DFT results

Crystal & Symmetry & Case & Method & Remark & Result & experiment \\
\hline
ZrY$_{3}$B$_{8}$ & P6/mmm & - & PET-OMAD-S (machine-learned potential) & - & cell volume per atom 11.3 Å³ per atom & - \\
rock-salt TaC & Fm-3m & at 10 GPa & DFT (PBEsol) & without LO-TO splitting & top zone-centre optical mode 593 cm-1 & - \\
ZnSrPF & P4/nmm & - & DFT (PBEsol) & - & Voigt–Reuss–Hill shear modulus 37.99 GPa; Hill Young's modulus E$_{H}$ 95.54 GPa; elastic stiffness constant C$_{11}$ 144.3 GPa; elastic stiffness constant C$_{12}$ 27.22 GPa; elastic stiffness constant C$_{13}$ 40.70 GPa & - \\
Ti$_{2}$ZrVN$_{2}$ & Amm2 & - & LAK & - & electronic density of states near the Fermi level (within about 0.2 eV) 0.502 states/eV per atom & - \\
D022 TiAl3 & I4/mmm & - & r2SCAN+rVV10 & - & computed energy gap 0.00 eV & TiAl3 (phase not stated): band gap 0 eV (metallic, no gap) \\
cubic aluminum monophosphide & - & +2.25% shear strain between [001] and [110] & GW (G₀W₀@PBE) & - & computed min. direct gap 4.034 eV & unstrained AlP (zincblende, F-43m): smallest direct gap 3.62 eV (300 K, excitonic gap, photoluminescence) \\
MoHfN & P3m1 & - & DFT (LDA) & - & cell volume per atom 13.2 Å³ per atom & - \\
Ag & Fm-3m & - & PET-OMAD-S (machine-learned potential) & - & Voigt–Reuss–Hill shear modulus 40.63 GPa; Hill Young's modulus E$_{H}$ 108.8 GPa; elastic stiffness constant C$_{11}$ 148.2 GPa; elastic stiffness constant C$_{12}$ 94.62 GPa; elastic stiffness constant C$_{44}$ 53.72 GPa; Poisson's ratio (Hill) 0.339 & shear modulus 28 GPa (fcc), Young's modulus 82.7 GPa (293 K, isotropic aggregate), C11 122 GPa (fcc), C12 93.4 GPa (single crystal, 293 K), C44 46.12 GPa (single crystal, 293 K, adiabatic), Poisson's ratio 0.367 (293 K, isotropic aggregate) \\
AlTi$_{2}$C MAX phase & P6$_{3}$/mmc & at 10 GPa & DFT (PBE) & - & cell volume per atom 13.1 Å³ per atom & - \\
Hf2CN & P-3m1 & - & SevenNet-0 (machine-learned potential) & - & formation energy -1.35 eV atom⁻¹ & - \\
cubic dirubidium selenide & - & - & GLLB-SC & - & directionally averaged hole effective mass (harmonic mean) 3.167 m₀ & - \\
xenotime-type lutetium(III) phosphate & - & - & PET-OMAD-S (machine-learned potential) & - & Voigt–Reuss–Hill shear modulus 68.73 GPa; Hill Young's modulus E$_{H}$ 172.3 GPa; elastic stiffness constant C$_{11}$ 211.4 GPa; elastic stiffness constant C$_{12}$ 54.40 GPa; elastic stiffness constant C$_{13}$ 60.37 GPa; elastic stiffness constant C$_{33}$ 284.1 GPa & shear modulus 73.3 GPa (Hill average of elastic constants measured by Brillouin scattering), Young's modulus 192.1 GPa (Hill average of elastic constants measured by Brillouin scattering), C11 320 GPa (Brillouin scattering), C12 36 GPa (Brillouin scattering), C13 115 GPa (Brillouin scattering), C33 382 GPa (Brillouin scattering) \\
In$_{2}$PAs & I$\bar{4}$2d & - & hybrid DFT (HSE06) & - & computed min. direct gap 0.934 eV & - \\
thortveitite-type scandium pyrosilicate & - & - & PET-OMAD-S (machine-learned potential) & - & cell volume per atom 11.5 Å³ per atom & volume 11.47 Å³/atom (diffraction) \\
3C-SiC & F-43m & -2.4% uniaxial strain along [110] & Tersoff (force field) & - & cell volume per atom 10.2 Å³ per atom & unstrained SiC (F-43m): volume 10.35 Å³/atom (diffraction) \\
alpha-germanium(II) telluride & R3m & +1% biaxial strain in the (0001) plane & B3LYP & - & computed energy gap 1.37 eV & unstrained GeTe (R3m): optical gap 0.5 eV \\